GaAlB2N4 (Pm) was studied in HSE06 hybrid DFT, where its calculated smallest direct gap equals 5.485 eV. Al2NP (P-4m2) was studied in M06-SX (remark: doubtful: the average over energy may be far from the value at the Fermi level itself, and can even change the other way), where its electronic density of states near the Fermi level (within about 0.2 eV) equals 0.038 states/eV per atom. Ta2WB6 (R-3m) was studied in rSCAN, where its cell volume per atom equals 9.0 Å³ per atom. HgPbSe2 (P-4m2) (+3% biaxial strain parallel to (110), zero out-of-plane strain) was studied in HSE06 hybrid DFT, where its calculated smallest direct gap equals 1.276 eV, its strain-induced change in total energy equals 15.53 meV/atom and its mean in-plane stress σ∥ (positive = tensile) equals 2.254 GPa. SrPb2Bi (P4/mmm) (biaxial ε∥ = +0.8%, (110) plane) was studied in PET-OMat-S (machine-learned potential), where its cell volume per atom equals 33.0 Å³ per atom. BeCd4S5 (I-4) was studied in DFT (PBEsol), where its Debye temperature (elastic) equals 266.6 K. monoclinic AgCNS (under 8 GPa) was studied in DFT (PBEsol) (remark: without LO-TO splitting), where its highest-frequency Γ mode without LO–TO splitting equals 2167 1/cm. Experimentally, AgCNS (C2/c) at ambient pressure has a highest zone-centre phonon of 2150 cm⁻¹ (powder, Raman). LiZrPtIn (F-43m) was studied in WC, where its hole effective mass mh* harmonically averaged over directions equals 0.739 m0.